Q: What does PET-OMat-S (machine-learned potential) give for trigonal TaNbSi3C5 (P3m1) (under 4.5 GPa)?
A: The cell volume per atom is 12 Å³/atom.

Task: estimate the BEEF-vdW result for cubic Rb3BiSe4 (I-43m).
Answer: cell volume per atom 39 Å³/atom

Task: estimate the DFT (r2SCAN) result for tetragonal BeGaAlSe4 (I-4) (-1.6% (001) biaxial strain).
Answer: cell volume per atom 22 Å³/atom

Task: estimate the GAM result for orthorhombic GeSi7 (Pmm2).
Answer: cell volume per atom 20 Å³/atom

Q: What does HISS give for hexagonal TiTaAl (P63/mmc)?
A: The cell volume per atom is 16 Å³/atom.

Q: What does r²SCAN+D3(BJ) give for tetragonal Cs2RuO2Cl4 (I4/mmm)?
A: The cell volume per atom is 28 Å³/atom.

Q: What does r²SCAN+rVV10 give for tetragonal Sr2IrCoSi2 (P-4m2)?
A: The cell volume per atom is 23 Å³/atom.

Q: What does rev-vdW-DF2 give for Pb2S3 (C2/m)?
A: The cell volume per atom is 27 Å³/atom.

Task: estimate the r²SCANh result for tetragonal BaTa2O6 (P4/mmm).
Answer: cell volume per atom 14 Å³/atom

Task: estimate the optPBE-vdW result for ferroelectric LiTaO3 (R3c) (at 5 GPa).
Answer: cell volume per atom 10 Å³/atom
Experimentally, LiTaO3 (R3c) at ambient pressure has a volume of 10.56 Å³/atom (diffraction).

Task: estimate the PET-OMAD-S (machine-learned potential) result for AuAgSn (P4/nmm).
Answer: cell volume per atom 20 Å³/atom

Q: What does DFT (PBEsol) give for Na3Li2I5 (Imm2)?
A: The cell volume per atom is 33 Å³/atom.

Q: What does EAM (force field) give for tetragonal Fe2Pd3Au (P4/mmm)?
A: The cell volume per atom is 14 Å³/atom.

Q: What does PET-MAD-S 1.6+D3(BJ) (machine-learned potential) give for monoclinic ScVO4 (P2/c) (-0.8% [010] uniaxial strain)?
A: The cell volume per atom is 10 Å³/atom.
In experiments on unstrained ScVO4 (I41/amd), the volume is 11.72 Å³/atom (diffraction).

Task: estimate the HISS result for tetragonal Ag2InGaTe4 (I-42m).
Answer: cell volume per atom 32 Å³/atom

Q: What does r²SCAN+D3(BJ) give for monoclinic Cd2Sn3O8 (C2/m)?
A: The cell volume per atom is 13 Å³/atom.

Task: estimate the rVV10 result for RbKNaP (P63mc).
Answer: cell volume per atom 32 Å³/atom

Q: What does WC give for tetragonal GeSi3 (P-4m2) (-0.75% (001) biaxial strain)?
A: The cell volume per atom is 21 Å³/atom.

Task: estimate the hybrid DFT (HSE06) result for orthorhombic Ti5Nb (Cmmm).
Answer: cell volume per atom 17 Å³/atom

Q: What does PET-OMat-S (machine-learned potential) give for cubic KAg3ZrSe4 (P-43m)?
A: The cell volume per atom is 31 Å³/atom.

Task: estimate the DFT-LDA result for orthorhombic BaCaZnSe3 (Cmcm).
Answer: cell volume per atom 26 Å³/atom

Q: What does DFT (PBEsol) give for Al3B2P3As2 (R3m)?
A: The cell volume per atom is 18 Å³/atom.

Q: What does r²SCAN+D3(BJ) give for tetragonal Ba2SeH2 (I4/mmm) (-0.5% (100) biaxial strain)?
A: The cell volume per atom is 24 Å³/atom.

Task: estimate the DFT (PBEsol) result for tetragonal Sc2ZrAg3 (P4/mmm).
Answer: cell volume per atom 19 Å³/atom